First-principles data

[HSE06@PBE] ordered In0.25Ga0.75P (I-42m), keeping the InGa3As4 lattice: calculated energy band gap = 1.2 eV
[HSE06@PBE] ordered Ge0.5Si0.5C (P-4m2), +1% [001] uniaxial strain, lateral dimensions fixed: calculated energy band gap = 2.3 eV
[PBEsol0] rhombohedral germanium telluride, -1% uniaxial strain parallel to [1-100]: calculated energy band gap = 1.2 eV [expt.: unstrained GeTe (distorted rock salt, R3m): band gap 0.6 eV]
[GW (G0W0 from LDA)] fluorite-type SrCl2 (Fm-3m) (remark: doubtful: the step to a band edge, which was taken from another method's bands, may not hold here): calculated energy band gap = 7.7 eV [expt.: band gap 7.5 eV]
[PBEsol] ordered In0.5Al0.5Sb (P-4m2), (001) biaxial strain, ε∥ = -2.25%, ε⊥ = 0: calculated energy band gap = 0.7 eV
[rVV10] L10 PdZn (P4/mmm): calculated energy band gap = 0.0 eV
[LDA] Pt (Fm-3m), +1.2% biaxial strain in the (001) plane: calculated energy band gap = 0.0 eV [expt.: unstrained Pt (Fm-3m): band gap 0 eV (a metal, no gap)]
[rev-vdW-DF2] Al2SeS (R3m), on the lattice of Ga2SeS: calculated energy band gap = 1.1 eV
[HSE06@PBE] zinc oxide (ZnO) (F-43m), under biaxial strain of -1.2% in the (001) plane: calculated energy band gap = 2.4 eV [expt.: unstrained ZnO (zinc blende, F-43m): band gap 3.27 eV]
[PBE0@PBE] ordered GeS0.5Te0.5 (R3m), (0001) biaxial strain, ε∥ = +1%, ε⊥ = 0: calculated energy band gap = 1.4 eV
[PBE+D2] w-aluminum nitride, -2.25% uniaxial strain parallel to [11-20]: calculated energy band gap = 4.3 eV [expt.: unstrained AlN (hexagonal, P63mc): band gap 5.9 eV (293 K)]
[BLYP] ordered Si0.5Ge0.5 (P-6m2): calculated energy band gap = 0.4 eV [expt.: Si0.5Ge0.5 (alloy, amorphous): optical gap 1.43 eV (film, hydrogenated a-Si,Ge:H, about 50 at.% Ge, magnetron sputtered, Tauc plot)]